{"compound": "Ba₃Sn₂", "space_group": "P4₃2₁2, #96", "system": "-1.5% [001] uniaxial strain", "method": "r²SCAN", "volume per atom [Å³ per atom]": 40}
{"compound": "CrN", "space_group": "I4/mmm, #139", "lab value": "CrN (phase not stated): ordered moment = 2.4 μB (for Cr, 77 K)", "method": "HSE03", "max. atomic spin moment ms [Bohr magnetons]": 2.692}
{"compound": "Fe₃Co₃PtNi₅", "space_group": "Pm, #6", "method": "LDA", "remark": "doubtful: it includes the strain energy of another functional's geometry", "formation energy from the elements [eV/atom]": -0.1}
{"compound": "GeSi5N8", "space_group": "Pm", "system": "-3% biaxial strain in the (001) plane, other dimensions held", "method": "GGA-PBEsol", "average nearest-neighbor distance ⟨dNN⟩ [Å]": 1.711, "shortest Si nearest-neighbour distance [Å]": 1.697, "first-shell Si bond distance (max.) [Å]": 1.734}
{"compound": "Al₂GaP₂As", "space_group": "P3m1, #156", "system": "+1% [112̄0] uniaxial strain", "method": "GFN1-xTB (tight binding)", "strain energy Es [meV per atom]": 0.626, "uniaxial tensile stress (negative in compression) [GPa]": 0.905}
{"compound": "CaCl2", "space_group": "Fm-3m", "lab value": "CaCl2 (Pnnm): volume = 28.09 Å³/atom (diffraction)", "method": "GGA-PBEsol", "volume per atom [Å³ per atom]": 24}
{"compound": "InAuSb2", "space_group": "P-4m2", "method": "rSCAN", "remark": "doubtful: it includes the strain energy of another functional's geometry", "formation energy from the elements [eV/atom]": 0.0}
{"compound": "VSnSe₄", "space_group": "P3̄m1, #164", "system": "+1.5% strain along the [112̄0] axis, no transverse cell relaxation", "method": "PBE+D3(BJ)", "net magnetic moment μ [μ_B/atom]": 0.2}
{"compound": "ordered Sn₀.₆₂₅Si₀.₃₇₅", "space_group": "P4̄3m, #215", "method": "GGA-PBEsol", "lattice parameter a [Å]": 6.130, "density ρ [g/cm3]": 4.886, "average nearest-neighbor distance ⟨dNN⟩ [Å]": 2.638}
{"compound": "ordered PbZr₀.₅Ti₀.₅O₃", "space_group": "I4mm, #107", "lab value": "PbZr0.5Ti0.5O3 (alloy): bulk modulus = 76 GPa (ceramic, sample possibly porous)", "method": "GGA-PBE", "bulk modulus B0 [GPa]": 47}
{"compound": "ZrSi₆C₇", "space_group": "R3m, #160", "method": "GFN1-xTB (tight binding)", "hole eff. mass (directional harmonic avg.) [m_e]": 1.372}
{"compound": "β-InSe", "method": "PBE+D3", "second-order elastic constant C33 [GPa]": 38.93, "second-order elastic constant C44 [GPa]": 8.49}
{"compound": "Na4AsBr", "space_group": "I4/mmm", "method": "GGA-PBE", "remark": "without LO-TO splitting", "ω_max(Γ) [cm-1]": 194}
{"compound": "SnC₄", "space_group": "R3m, #160", "method": "GGA-PBE", "volume per atom [Å³ per atom]": 9}
{"compound": "CdMgZn2Te4", "space_group": "Pmm2", "system": "+4.5% uniaxial strain along [010], other dimensions held", "method": "PBE+D3(BJ)", "strain energy Es [meV per atom]": 13.37, "uniaxial tensile stress (negative in compression) [GPa]": 2.815}
{"compound": "NbMo₃S₈", "space_group": "P6̄m2, #187", "method": "GFN1-xTB (tight binding)", "remark": "doubtful: it relaxed to a cell whose proportions differ from the given one's by over 8%", "volume per atom [Å³ per atom]": 17}